[GGA-PBEsol] W2Fe3Al2 (R3m), Zn atom occupying a Fe lattice site (site 1 of 3), substituted fraction x = 1/12: length of lattice vector a = 4.053 Å, unit-cell parameter c = 19.73 Å, average distance from the dopant site to its 11 nearest neighbors = 2.615 Å, volume change per atom = 1.444 %
[r²SCAN] K2TaNbO6 (I4mm), Hf substituting for Nb, 1 in 4: length of lattice vector a = 5.673 Å, unit-cell parameter c = 8.055 Å, average distance from the dopant site to its 6 nearest neighbors = 2.069 Å, volume change per atom = 0.862 %
[GGA-PBEsol] GdCuGe (P63/mmc), Si atom occupying a Ge lattice site, substituted fraction x = 1/8: length of lattice vector a = 4.180 Å, unit-cell parameter c = 7.479 Å, average distance from the dopant site to its 3 nearest neighbors = 2.369 Å, volume change per atom = -0.318 %
[r²SCAN] hexagonal lanthanum tribromide (P63/m): length of lattice vector a = 8.064 Å, unit-cell parameter c = 4.510 Å; vs lab value: a = 7.971, c = 4.522 Å
[r²SCAN] SrGa2Al6 (P4/mmm): length of lattice vector a = 4.136 Å, unit-cell parameter c = 9.837 Å
[GGA-PBEsol] LiBa4Ru3O12 (Im-3m) (remark: not the ground state): length of lattice vector a = 7.959 Å
[r²SCAN] Ge7S2Te5 (Cm), As atom occupying a Te lattice site (site 3 of 5), substituted fraction x = 1/15: length of lattice vector a = 7.908 Å, lattice parameter b = 4.023 Å, unit-cell parameter c = 23.24 Å, average distance from the dopant site to its 6 nearest neighbors = 2.868 Å, volume change per atom = -0.443 %
[r²SCAN] pyrite-type plumbic oxide, Al atom occupying a Pb lattice site, substituted fraction x = 1/16: length of lattice vector a = 5.319 Å, average distance from the dopant site to its 6 nearest neighbors = 1.957 Å, volume change per atom = -2.635 %